Calculated properties

[PET-MAD-S 1.6 (machine-learned potential)] tetragonal tungsten(VI) oxide (No. 129): volume = 13.9 Å³/atom [experiment: volume 13.83 Å³/atom (diffraction)]
[r2SCAN] TaWMo4 (Cmmm), 1 + 1 superlattice: volume = 16.0 Å³/atom